GGA-PBE gives InLaLi2 [Fm-3m, no. 225] a N(E) within ~0.2 eV of E_F of 0.273 states/eV per atom and a mean Fermi speed of 3.532 10⁵ m/s. GGA-PBE predicts that GaAlNP [Pm, no. 6] (+0.75% shear strain between [001] and [100]) has an E_strain of 0.139 meV atom⁻¹ and a shear component of the stress tensor of 0.386 GPa. PET-OMat-S (machine-learned potential) gives tetragonal Ba122 [I4/mmm, no. 139] a cell volume per atom of 20.1 Å^3/atom. Experiment gives it a volume of 20.43 Å³/atom (293 K, diffraction). r²SCAN gives InSc4AlN6 [C2/m, no. 12] an electron band mass of 0.43 mₑ. GGA-PBEsol gives SnTiPb2O6 [I4/m, no. 87] (at 8 GPa) a cell volume per atom of 12.2 Å^3/atom. r²SCAN predicts that MnAsO2F2 [C2/c, no. 15] has a net magnetization of 0.67 μB/atom. GGA-PBE gives ordered In0.5Ga0.5N [P3m1, no. 156] (+1.5% shear strain between [11-20] and [1-100]) (remark: doubtful: the gap is so narrow that the bands may be crossed or inverted) a theoretical band gap E_g of 0.11 eV. Experimentally, In0.5Ga0.5N (alloy, wurtzite, P63mc) has a band gap of 1.75 eV (film, 295 K, optical absorption). MEAM (force field) gives MnFeCoNi5 [Pmm2] (-0.5% biaxial strain in the (001) plane) an E_strain of 0.443 meV atom⁻¹ and an average in-plane stress (σ_xx + σ_yy)/2 (tensile > 0) of -1.273 GPa. ADP (force field) predicts that ZrNb7 [P2/m] (remark: without LO-TO splitting) has a maximum zone-center phonon frequency (no LO-TO splitting) of 190 cm^-1. PET-MAD-S 1.6 (machine-learned potential) predicts that ordered ZnSe0.5Te0.5 [P3m1, no. 156] (-1.5% biaxial strain in the (11-20) plane, other dimensions held) has a softest optical mode frequency at q = 0 (negative if unstable) of 48.20 cm^-1. GGA-PBEsol gives Hf2SnBaO6 [P4/mmm, no. 123] (remark: doubtful) an electron band mass of 0.83 mₑ. DFT-LDA predicts that dinickel germanide (Ni2Ge) [P6_3/mmc, no. 194] (at 6 GPa) has a theoretical band gap E_g of 0.00 eV.